We ran r2SCAN+rVV10 on Cs2MnO2 [I4/mmm] and found that its total magnetic moment per atom is 0.0 μB per atom. We ran r²SCAN on OsTa3S6 (osmium tantalum sulfide) [#182] and found that its E_f is -1.0 eV atom⁻¹. We ran an independent-particle absorption spectrum (r2SCAN+rVV10, shifted to HSE06's gap) on K2Ta3Cl9 (potassium tantalum chloride) [#12] (gap: HSE06, wavelength: 589, thickness: 500) and found that its optical constant n at 589 nm is 3.70. Experimentally, BaCoO3 (P-6m2) has a volume of 13.11 Å³/atom (diffraction). When 2H-BaCoO3 is calculated with PBE, the mean atomic volume is 13 Å3/atom. When CuZnPS4 [#82] is calculated with r²SCAN, the mean atomic volume is 20 Å3/atom. When TlBiSe2 (thallium bismuth selenide) [#166] is calculated with r2SCAN+rVV10, the energy per unit area required to peel a layer from the bulk is 21.0 meV/Å². We ran PBE on PrSeI [#62] and found that its E_f is -1.6 eV atom⁻¹. We ran r²SCAN on the Zr-Al compound Zr5Al3 [#193] and found that its total magnetic moment per atom is 0.0 μB per atom. We ran PBE0 on ordered Rb0.25K0.75Cl [#229] and found that its total magnetic moment per atom is 0.0 μB per atom. When BaAgSb (barium silver antimonide) [#187] is calculated with r²SCAN, the mass per unit volume is 6.33 g/cm^3, the decomposition energy (negative if stable) is 32 meV per atom and the atomisation energy per atom is 3.39 eV atom⁻¹. When V3C [I-4] is calculated with r²SCAN, the total magnetic moment per atom is 0.0 μB per atom. We ran r2SCAN+rVV10 on TiCuSiAs [#129] and found that its mean atomic volume is 14 Å3/atom. We ran r²SCAN on Mg2Ir5AlB2 (magnesium iridium aluminum boride) [#127] and found that its mass per unit volume is 13.66 g/cm^3, its decomposition energy (negative if stable) is -55 meV per atom, its atomisation energy per atom is 6.17 eV atom⁻¹ and its D(E_F) is 0.25 per eV per atom. When the Ba-Pd-In compound BaPdIn2 [#63] is calculated with r²SCAN, the total magnetic moment per atom is 0.0 μB per atom. We ran r2SCAN linear response on RbMnFeS3 (rubidium manganese iron sulfide) [#20] (transition: Curie) and found that its Weiss constant θ from linear-response J_ij is -2849 K and its spin-wave bandwidth (linear response) is 242 meV. We ran r2SCAN+rVV10 on KAlSe2 (potassium aluminum selenide) [#122] and found that its E_f is -1.3 eV atom⁻¹. We ran r²SCAN on the La-Ni-Pb compound La2Ni3Pb2 [#166] and found that its mass per unit volume is 9.27 g/cm^3, its decomposition energy (negative if stable) is 143 meV per atom, its atomisation energy per atom is 4.26 eV atom⁻¹ and its D(E_F) is 0.56 per eV per atom. We ran PBE on CsCuMn3S4 (cesium copper manganese sulfide) [#46] and found that its mean atomic volume is 26 Å3/atom. When CrF2 (P21/c) is measured, the density is 3.79 g/cm³ (298 K). We ran r2SCAN+U on CrF2 [I4/mcm] and found that its mass per unit volume is 3.48 g/cm^3. We ran r²SCAN on ordered Hf0.5Zr0.5Ni [#51] and found that its total magnetic moment per atom is 0.0 μB per atom. In the lab, YB2 (P6/mmm) shows a density of 5.05 g/cm³ (AlB2 type, calculated from lattice parameters). When AlB2-type YB2 is calculated with r²SCAN, the mass per unit volume is 5.04 g/cm^3, the atomisation energy per atom is 6.13 eV atom⁻¹ and the D(E_F) is 0.28 per eV per atom. We ran r2SCAN+U on Cs2AlCrF6 [Fm-3m] (remark: the magnetic order is undecided) and found that its total magnetic moment per atom is 0.5 μB per atom. When Na2MgF4 (sodium magnesium fluoride) [#14] is calculated with r²SCAN, the mass per unit volume is 2.83 g/cm^3 and the atomisation energy per atom is 4.38 eV atom⁻¹. When AgAlGeSe4 [#82] is calculated with HSEsol, the total magnetic moment per atom is 0.0 μB per atom.